Simulation summary

Task: estimate the r2SCAN result for Sr3Al2In4 (C2/m).
Answer: density of states within about 0.2 eV of the Fermi level 0.354 states/eV per atom, shear modulus (Hill average) 27.11 GPa, Young's modulus (Hill average) 66.14 GPa, Poisson's ratio (Hill average) 0.220, longitudinal speed of sound in a polycrystal 3.920 km/s and transverse speed of sound in a polycrystal 2.349 km/s

Q: What does PBEsol give for Nb4ReMo (Cmmm) (at 4.5 GPa)?
A: The density of states within about 0.2 eV of the Fermi level is 0.547 states/eV per atom.

Task: estimate the BEEF-vdW result for Y2CoPdC (P4/mmm) (+2% biaxial strain in the (001) plane).
Answer: density of states within about 0.2 eV of the Fermi level 0.501 states/eV per atom, energy relative to the unstrained cell 10.50 meV/atom and mean in-plane stress, positive in tension 4.571 GPa

Task: estimate the PBEsol result for LaCe2In2 (Imm2) (+1.6% uniaxial strain along [100]).
Answer: density of states within about 0.2 eV of the Fermi level 2.503 states/eV per atom, spin polarisation near the Fermi level 61.97 %, largest spin moment on one atom 0.689 μB, energy relative to the unstrained cell 0.601 meV/atom and uniaxial stress, positive in tension 0.339 GPa

Q: What does PBEsol give for HfTiRhCu3 (P4mm) (on the lattice of HfTiRhAu3)?
A: The density of states within about 0.2 eV of the Fermi level is 0.641 states/eV per atom, the spin polarisation near the Fermi level is 17.93 % and the largest spin moment on one atom is 0.220 μB.

Task: estimate the AM05 result for Nb3Zr3VBi2 (P-62m).
Answer: density of states within about 0.2 eV of the Fermi level 1.069 states/eV per atom

Q: What does vdW-DF-cx give for Fe3CoSi4 (R3)?
A: The density of states within about 0.2 eV of the Fermi level is 0.808 states/eV per atom, the spin polarisation near the Fermi level is 11.99 % and the largest spin moment on one atom is 0.506 μB.

Q: What does LDA (VWN) give for Zr2CoRuSi2 (C2/m)?
A: The density of states within about 0.2 eV of the Fermi level is 0.573 states/eV per atom.

Q: What does HSE12s give for Co3Pd4Ni (Pmm2) (+0.5% uniaxial strain along [010])?
A: The density of states within about 0.2 eV of the Fermi level is 0.333 states/eV per atom, the spin polarisation near the Fermi level is -38.27 % and the largest spin moment on one atom is 2.659 μB.

Q: What does HSE03 give for Cr3Au (Pm-3n) (on the lattice of V3Au)?
A: The density of states within about 0.2 eV of the Fermi level is 0.335 states/eV per atom and the largest spin moment on one atom is 2.794 μB.

Task: estimate the r2SCAN result for Al2GeO2 (I4/mmm).
Answer: density of states within about 0.2 eV of the Fermi level 0.246 states/eV per atom

Q: What does HSE06 give for ScTiPbN (P-3m1) (on the lattice of ScTiSnN)?
A: The density of states within about 0.2 eV of the Fermi level is 0.348 states/eV per atom.

Q: What does PBEsol give for MoRu6Co3 (P3m1) (+1% biaxial strain in the (10-10) plane)?
A: The density of states within about 0.2 eV of the Fermi level is 1.020 states/eV per atom, the spin polarisation near the Fermi level is -7.83 %, the largest spin moment on one atom is 1.472 μB, the energy relative to the unstrained cell is 4.426 meV/atom and the mean in-plane stress, positive in tension is 5.297 GPa.

Task: estimate the PBEsol result for NbWCN (P3m1) (at 3 GPa).
Answer: density of states within about 0.2 eV of the Fermi level 0.451 states/eV per atom

Q: What does r2SCAN give for CoPt (R-3m) (at 9 GPa)?
A: The density of states within about 0.2 eV of the Fermi level is 0.860 states/eV per atom, the mean Fermi velocity is 4.505 10⁵ m/s, the spin polarisation near the Fermi level is -62.45 % and the largest spin moment on one atom is 2.009 μB.
Measurements on CoPt (P4/mmm) find an ordered moment of 1.7 μB (for Co, on a powder).

Task: estimate the OFR2 result for TiCuSi (P6_3/mmc).
Answer: density of states within about 0.2 eV of the Fermi level 0.405 states/eV per atom

Task: estimate the LDA result for Pd2NiSi4 (C2/m) (+1.6% uniaxial strain along [100]).
Answer: density of states within about 0.2 eV of the Fermi level 0.342 states/eV per atom

Q: What does LDA give for Zr3Pd2Cu (Cmmm) (on the lattice of Zr3Co2Cu)?
A: The density of states within about 0.2 eV of the Fermi level is 1.068 states/eV per atom.

Q: What does LAK give for rock-salt yttrium monoselenide (Fm-3m) (-1.6% uniaxial strain along [001])?
A: The density of states within about 0.2 eV of the Fermi level is 0.500 states/eV per atom, the mean Fermi velocity is 8.366 10⁵ m/s, the energy relative to the unstrained cell is 4.002 meV/atom and the uniaxial stress, positive in tension is -3.149 GPa.

Q: What does optB88-vdW give for Au3Ga (Immm)?
A: The density of states within about 0.2 eV of the Fermi level is 0.235 states/eV per atom and the mean Fermi velocity is 8.534 10⁵ m/s.

Q: What does PBEsol give for Ni3AlZn2Ga (C2/m) (-2.4% biaxial strain in the (010) plane)?
A: The density of states within about 0.2 eV of the Fermi level is 0.475 states/eV per atom, the energy relative to the unstrained cell is 14.29 meV/atom and the mean in-plane stress, positive in tension is -7.574 GPa.

Task: estimate the PBEsol result for Fe2CoPt (P-6m2).
Answer: density of states within about 0.2 eV of the Fermi level 1.085 states/eV per atom, mean Fermi velocity 2.540 10⁵ m/s, spin polarisation near the Fermi level -63.88 % and largest spin moment on one atom 2.682 μB

Q: What does r2SCAN give for Hf8NiPd (P4/mmm) (-1% uniaxial strain along [110])?
A: The density of states within about 0.2 eV of the Fermi level is 0.891 states/eV per atom, the energy relative to the unstrained cell is 0.752 meV/atom and the uniaxial stress, positive in tension is -1.110 GPa.

Task: estimate the r2SCAN+rVV10 result for CaRh2Sn7 (I4/mmm).
Answer: density of states within about 0.2 eV of the Fermi level 0.401 states/eV per atom

Q: What does r2SCAN give for Al8Pb (I4/mmm)?
A: The density of states within about 0.2 eV of the Fermi level is 0.389 states/eV per atom.

Task: estimate the LDA result for Sc3CoZn2 (P4/mmm).
Answer: density of states within about 0.2 eV of the Fermi level 0.803 states/eV per atom and largest spin moment on one atom 0.000 μB

Q: What does r2SCAN give for alpha-NbPt3 (-0.5% biaxial strain in the (100) plane)?
A: The density of states within about 0.2 eV of the Fermi level is 0.560 states/eV per atom, the energy relative to the unstrained cell is 1.231 meV/atom and the mean in-plane stress, positive in tension is -2.454 GPa.

Task: estimate the LDA result for NbWSe4 (Cm) (on the lattice of NbWS4).
Answer: density of states within about 0.2 eV of the Fermi level 0.488 states/eV per atom

Task: estimate the vdW-DF-cx result for Hf4Ru3Zn (P4/mmm).
Answer: density of states within about 0.2 eV of the Fermi level 0.275 states/eV per atom

Task: estimate the r2SCAN result for CaPd2SiP (I4mm) (-0.5% uniaxial strain along [100]).
Answer: density of states within about 0.2 eV of the Fermi level 0.416 states/eV per atom, energy relative to the unstrained cell 0.201 meV/atom and uniaxial stress, positive in tension -0.693 GPa

Task: estimate the PBEsol result for In5CN4 (I4/m) (+0.75% biaxial strain in the (110) plane).
Answer: density of states within about 0.2 eV of the Fermi level 0.456 states/eV per atom, energy relative to the unstrained cell 1.185 meV/atom and mean in-plane stress, positive in tension 2.198 GPa

Q: What does TPSS give for V2Se (P4/nmm) (+0.8% uniaxial strain along [001])?
A: The density of states within about 0.2 eV of the Fermi level is 0.827 states/eV per atom.